Simulation summary

MnO2 [Fd-3m] was studied in B3LYP, where its average volume per atom equals 11.1 Å3/atom. When MnO2 (P42/mnm) is measured, the volume is 9.26 Å³/atom (diffraction).
CrVO4-type titanium(III) phosphate was studied in r2SCAN+rVV10, where its average volume per atom equals 11.0 Å3/atom. Experimentally, it has a volume of 11.09 Å³/atom (diffraction).